r2SCAN predicts that CdSnSi2O6 (C2/c) (+2.4% biaxial strain in the (001) plane, other dimensions held) has an average nearest-neighbour interatomic distance of 1.758 Å, a minimum first-shell distance around Cd of 2.273 Å and a first-shell Cd bond distance (max.) of 2.515 Å.
PET-OMat-S (machine-learned potential) predicts that Sr2TiTaO6 (P4/mmm) (+0.75% shear strain between [110] and [001]) has an E_strained − E_unstrained of 0.183 meV/atom and a τ of 0.585 GPa.
rSCAN predicts that Mn2SSe (No. 156) (remark: not the ground state) has a net magnetic moment μ of 2.5 μB per atom.
PBE gives NiCo3Sb2As6 (No. 10) a V/N of 17 A^3/atom.
SevenNet-l3i5 (machine-learned potential) gives a two-dimensional crystal of CrCl3 (chromium trichloride) a lowest optical phonon frequency at Γ (imaginary shown as negative) of 109.8 cm⁻¹.
PBEsol+D3(BJ) predicts that MgSrCl4 (No. 36) has a computed bandgap of 4.6 eV.
PBE predicts that AgTi (No. 187) has a mean density of states in a window of roughly ±0.2 eV centred on EF of 1.402 states/eV per atom and a ⟨vF⟩ of 2.546 10⁵ m/s.
LDA predicts that 1T-TiSe2 (P-3m1) has a mean density of states in a window of roughly ±0.2 eV centred on EF of 0.322 states/eV per atom, a ⟨vF⟩ of 4.530 10⁵ m/s, an isotropic shear modulus μ (Hill approximation) of 33.30 GPa, a VRH Young's modulus of 82.41 GPa, an elastic stiffness c11 of 132.5 GPa and an elastic stiffness c12 of 31.59 GPa. When it is measured, the C11 is 120 GPa and the C12 is 42 GPa (trigonal, single crystal, inelastic neutron scattering).
r2SCAN gives Cs3BrI2 (No. 139) (under biaxial strain of -1.5% in the (001) plane) a V/N of 55 A^3/atom.
PBE predicts that IrPdSi4 (R-3m) (at 2 GPa) has a V/N of 16 A^3/atom.
PBEsol gives Sc2GaY2N5 (I4/mmm) (+1% uniaxial strain along [100]) a c of 22.45 Å, a density of 5.458 g/cm³, an average nearest-neighbour interatomic distance of 2.154 Å, a minimum first-shell distance around Ga of 2.026 Å, a first-shell Ga bond distance (max.) of 2.026 Å and a mean transverse strain ε_trans of -0.189 %.
r2SCAN predicts that WC (Fm-3m) (remark: doubtful) has a ⟨vF⟩ of 7.757 10⁵ m/s.